Calculated properties

crystal, space group, system, functional, result, expt.
CsKBr2, P-3m1, +0.75% biaxial strain in the (0001) plane, r²SCAN, computed direct band gap 4.866 eV, -
Ta2NbN3, P-6, -, SevenNet-l3i5 (machine-learned potential), average volume per atom 11.7 Å³/atom, -
Ge2SbScTe5, P3m1, uniaxially strained by +1% along [1-100], rev-vdW-DF2, average volume per atom 29.3 Å³/atom, -
M-type lutetium tantalate, -, -, PBEsol, average volume per atom 11.8 Å³/atom, LuTaO4 (P2/c): volume = 11.92 Å³/atom (diffraction)